First-principles data

Fe₂MnAs₂O₁₀ (space group Fddd); PBE+U; cell length a 7.309 Å; b-axis length 11.27 Å; unit-cell parameter c 17.48 Å
Tl2BrI (space group P4/mmm); PBEsol; bulk modulus 19 GPa
zirconium germanate (space group P4/nbm); PBE+U+D3(BJ)-ATM; average volume per atom 10 Å3/atom [expt.: ZrGeO4 (I41/a): volume = 10.41 Å³/atom (diffraction)]
LiLaCdP2 (space group Pmmm); AM05 (remark: doubtful); density of states within about 0.2 eV of the Fermi energy 0.258 states/eV per atom
Li₂VCoS₄ (space group C2/m); PBEsol; average of the 6 shortest interatomic distances from the Co site 2.285 Å
ZrTa₂Nb₂N₅ (space group R3̄m); PET-OMat-S (machine-learned potential); wavenumber of the lowest-lying optical phonon at the Brillouin zone centre (negative if imaginary) 67.94 cm-1
Ti3Zn (space group Pm-3m); PBE+SOC; theoretical energy gap 0.0 eV
Zr₂HfCN₂ (space group I4/mmm); PBE; formation enthalpy -1.5 eV per atom